DFT results

Crystal  Symmetry  System  Functional  Remark  Result  experiment
MgAg6  I4/mmm  +1% uniaxial strain along [100]  PBEsol  -  DOS near EF (about ±0.2 eV) 0.282 states/eV per atom; strain energy 0.239 meV/atom; axial stress under uniaxial loading (tensile positive) 0.390 GPa  -
Co3Pd  C2/m  spins ferromagnetic  r2SCAN  -  DOS near EF (about ±0.2 eV) 0.788 states/eV per atom; average Fermi velocity 3.813 10⁵ m/s; spin polarization ratio near the Fermi energy -68.75 %; maximum site-projected spin moment 1.953 Bohr magnetons  -
BiRuO3  R3m  -  PBE  -  DOS near EF (about ±0.2 eV) 0.577 states/eV per atom; spin polarization ratio near the Fermi energy 1.21 %; maximum site-projected spin moment 0.220 Bohr magnetons  -
LiLaAu4Ge4  P4mm, no. 99  -  PBE  -  DOS near EF (about ±0.2 eV) 0.419 states/eV per atom  -
PbSi3C2Ge2  P3m1, no. 156  -  PBE  -  DOS near EF (about ±0.2 eV) 0.211 states/eV per atom  -
La2CuP2Se  P-6m2, no. 187  -  r2SCAN  -  DOS near EF (about ±0.2 eV) 0.801 states/eV per atom  -
LiCo3O4  Cmmm  at 20 GPa  LDA  -  DOS near EF (about ±0.2 eV) 0.455 states/eV per atom; spin polarization ratio near the Fermi energy -4.86 %; maximum site-projected spin moment 0.274 Bohr magnetons  -
fcc Cu  -  -  SCAN  -  DOS near EF (about ±0.2 eV) 0.284 states/eV per atom; average Fermi velocity 11.45 10⁵ m/s  -
Pb3Ge5  P3m1, no. 156  -  PBE  -  DOS near EF (about ±0.2 eV) 0.358 states/eV per atom  -
AuCu3-type YIn3  Pm-3m, no. 221  -  rSCAN  -  DOS near EF (about ±0.2 eV) 0.450 states/eV per atom  -
stannite-type Cu2MnSnS4  -  -  PBEsol  -  DOS near EF (about ±0.2 eV) 0.132 states/eV per atom; spin polarization ratio near the Fermi energy 18.93 %; maximum site-projected spin moment 3.983 Bohr magnetons  ordered moment = 4.28 μB (single crystal, for Mn, 2 K, single-crystal neutron diffraction)
FeCoPd  P3m1, no. 156  -  PBE  -  DOS near EF (about ±0.2 eV) 1.173 states/eV per atom; average Fermi velocity 2.482 10⁵ m/s; spin polarization ratio near the Fermi energy -73.45 %; maximum site-projected spin moment 2.810 Bohr magnetons  -
ZnAl2CGe  P3m1, no. 156  at 4 GPa  PBE  -  DOS near EF (about ±0.2 eV) 0.379 states/eV per atom  -
Pt2Ni2SiGe3  Pm  +3% biaxial strain in the (001) plane, other dimensions held  PBE  -  DOS near EF (about ±0.2 eV) 0.366 states/eV per atom; strain energy 25.23 meV/atom; average in-plane stress (tensile positive) 8.246 GPa  -
Nb2WCN2  P3m1, no. 156  +1.6% [0001] uniaxial strain, lateral dimensions fixed  PBE  -  DOS near EF (about ±0.2 eV) 0.163 states/eV per atom; strain energy 6.250 meV/atom; axial stress under uniaxial loading (tensile positive) 11.85 GPa  -
TiWN  Cm  -1.5% biaxial strain in the (001) plane  r2SCAN  -  DOS near EF (about ±0.2 eV) 0.329 states/eV per atom; strain energy 8.428 meV/atom; average in-plane stress (tensile positive) -7.520 GPa  -
Ru2RhPt  P3m1  -3.6% uniaxial strain along [1-100], other dimensions held  PBE  doubtful: the k-mesh, or the interpolation on it, may be too coarse  DOS near EF (about ±0.2 eV) 1.147 states/eV per atom  -
YN  Fm-3m  on the lattice of ScN  LDA  doubtful  DOS near EF (about ±0.2 eV) 0.053 states/eV per atom  -
Cd3Zn  Pm-3m  -  AM05  -  DOS near EF (about ±0.2 eV) 0.335 states/eV per atom  -
ZrP  Fm-3m  at 7.5 GPa  PBEsol  -  DOS near EF (about ±0.2 eV) 0.426 states/eV per atom; average Fermi velocity 8.264 10⁵ m/s  -
Sr2TiTaO6  P4/mmm, no. 123  uniaxial strain ∥ [100]: +1.5%  PBE+rVV10L  -  DOS near EF (about ±0.2 eV) 0.225 states/eV per atom  -
rock-salt ZrN  Fm-3m  -  PBEsol  -  DOS near EF (about ±0.2 eV) 0.328 states/eV per atom; average Fermi velocity 10.31 10⁵ m/s; arithmetic mean of the Voigt and Reuss shear moduli 160.2 GPa; Young's modulus (Voigt–Reuss–Hill average) 401.3 GPa; C11 589.5 GPa; C12 110.6 GPa  shear modulus = 157 GPa (cubic rocksalt), Young's modulus = 510 GPa (fcc), C11 = 471 GPa (295 K, neutron scattering), C12 = 88 GPa (295 K, neutron scattering)
TaW2  Fmmm, no. 69  +1.5% [010] uniaxial strain, lateral dimensions fixed  PBEsol  -  DOS near EF (about ±0.2 eV) 0.466 states/eV per atom; average Fermi velocity 7.410 10⁵ m/s  -
Sr2CdFeO4  I4/mmm, no. 139  -  PBEsol  doubtful  DOS near EF (about ±0.2 eV) 0.460 states/eV per atom; spin polarization ratio near the Fermi energy -60.52 %  -
ZrTiSiGe  Pmmm, no. 47  -  PBE  -  DOS near EF (about ±0.2 eV) 0.544 states/eV per atom; average Fermi velocity 3.533 10⁵ m/s  -
VWCO  R3m, no. 160  -  PW91  -  DOS near EF (about ±0.2 eV) 0.492 states/eV per atom; average Fermi velocity 4.036 10⁵ m/s  -
CsTiOSe  Pmm2, no. 25  -  PBEsol  -  DOS near EF (about ±0.2 eV) 0.501 states/eV per atom; average Fermi velocity 2.007 10⁵ m/s; spin polarization ratio near the Fermi energy 80.81 %; maximum site-projected spin moment 0.639 Bohr magnetons  -
CuZnO2  P3m1  -  r2SCAN+rVV10  -  DOS near EF (about ±0.2 eV) 0.631 states/eV per atom; average Fermi velocity 2.260 10⁵ m/s  -
CuPt-ordered Ga2AsSb  -  uniaxial strain ∥ [0001]: -1%  PBE  -  DOS near EF (about ±0.2 eV) 0.029 states/eV per atom; strain energy 1.170 meV/atom; axial stress under uniaxial loading (tensile positive) -1.045 GPa  -
CoTe2  P63/mmc, no. 194  -  LDA  -  DOS near EF (about ±0.2 eV) 0.710 states/eV per atom; energy relative to the Pnnm phase 161.7 meV/atom  -
MoPBr  P-6m2, no. 187  at 6 GPa  LDA (VWN)  -  DOS near EF (about ±0.2 eV) 0.763 states/eV per atom  -
L12 TiAl3  Pm-3m, no. 221  -  r2SCAN  -  DOS near EF (about ±0.2 eV) 0.544 states/eV per atom; arithmetic mean of the Voigt and Reuss shear moduli 78.88 GPa; Young's modulus (Voigt–Reuss–Hill average) 192.9 GPa; C11 205.6 GPa; C12 71.05 GPa; C44 87.73 GPa  TiAl3 (tI8, I4/mmm): shear modulus = 93 GPa (polycrystal, average of single-crystal constants), Young's modulus = 215.7 GPa (polycrystal, average of single-crystal constants)